{"formula": "La5Th3Ge6", "sg": "P1", "xc": "DFT-r2SCAN", "compression modulus [GPa]": 63}
{"formula": "MgPd2As", "sg": "Pnma", "xc": "DFT-r2SCAN", "mean atomic volume [Å³ per atom]": 16.6}
{"formula": "MgScHf3TiTa2N10", "sg": "Cm, #8", "xc": "DFT-r2SCAN", "mean atomic volume [Å³ per atom]": 11.2}
{"formula": "Na12Nb4O15(O2)", "sg": "Cm, #8", "xc": "DFT-HSE06", "E_f [eV atom⁻¹]": -2.16}
{"formula": "Nb24O25", "sg": "P4/mmm, #123", "xc": "DFT-r2SCAN", "calculated density [g cm⁻³]": 7.20, "energy above the convex hull of competing phases [meV atom⁻¹]": 48, "energy of cohesion [eV atom⁻¹]": 6.81, "total density of states (TDOS) at EF [per eV per atom]": 0.33}
{"formula": "Ag2O(SO4)2", "sg": "I41md", "xc": "DFT-r2SCAN", "compression modulus [GPa]": 18}
{"formula": "MgSiP2", "sg": "P-4m2, #115", "xc": "DFT-r2SCAN", "mean atomic volume [Å³ per atom]": 20.8, "measured": "MgSiP2 (I-42d): volume = 20.65 Å³/atom (diffraction)"}
{"formula": "Zr5TlB8Bi", "sg": "P-6m2, #187", "xc": "r2SCAN+rVV10", "calculated density [g cm⁻³]": 7.92, "energy above the convex hull of competing phases [meV atom⁻¹]": 46, "energy of cohesion [eV atom⁻¹]": 6.57, "total density of states (TDOS) at EF [per eV per atom]": 0.19}